Calculated properties

Q: What does HSE06 give for SiGe3 [P-4m2] (+3.6% biaxial strain in the (001) plane, other dimensions held)?
A: The computed direct band gap is 0.634 eV.

Task: estimate the PET-OMat-S (machine-learned potential) result for CdHgO2 [P4/mmm] (-1.5% biaxial strain in the (001) plane).
Answer: volume 14.3 Å³/atom
Measurements on unstrained CdHgO2 (C2/m) find a volume of 15.04 Å³/atom (diffraction).

Task: estimate the SevenNet-0 (machine-learned potential) result for cubic K2PbCuI6 [Fm-3m] (remark: without LO-TO splitting).
Answer: highest phonon wavenumber at q = 0 (without LO–TO splitting) 115 cm⁻¹

Task: estimate the Stillinger-Weber (force field) result for trigonal CdZn5SeTe5 [P3m1] (+0.8% equibiaxial strain in (11-20)).
Answer: volume 28.4 Å³/atom

Task: estimate the PBEsol result for tetragonal BaIn2SiGe [I4mm].
Answer: volume 25.3 Å³/atom

Task: estimate the PBEsol result for monoclinic ordered TiSi0.625Ge0.375 [P2/m].
Answer: wavenumber of the lowest-lying optical phonon at the Brillouin zone centre (negative if imaginary) 53.71 cm⁻¹

Task: estimate the LDA+U result for a sheet of TaMoO4.
Answer: work function Φ 7.70 eV

Task: estimate the r2SCAN result for an atomically thin sheet of WZrS4.
Answer: N(E) within ~0.2 eV of EF 0.524 states/eV per atom

Task: estimate the rSCAN result for monoclinic Cu3PS4 [P21].
Answer: computed E_gap 0.00 eV

Q: What does PBE+D3 give for trigonal ordered AlP0.5As0.5 [P3m1] (biaxially strained by -4.5% in the (11-20) plane, cell otherwise fixed)?
A: The reciprocal of the direction-averaged inverse hole effective mass is 0.398 m₀, the strain energy per atom is 55.66 meV/atom and the average in-plane stress (tensile positive) is -9.764 GPa.

Q: What does PBEsol give for Ce3ZrO8 [C2/m] (+1.5% biaxial strain in the (100) plane) (remark: doubtful)?
A: The average electron effective mass is 7.60 m₀.

Task: estimate the r2SCAN result for alpha-Co [P63/mmc] (remark: doubtful).
Answer: Fermi-surface average of vF 3.596 10⁵ m/s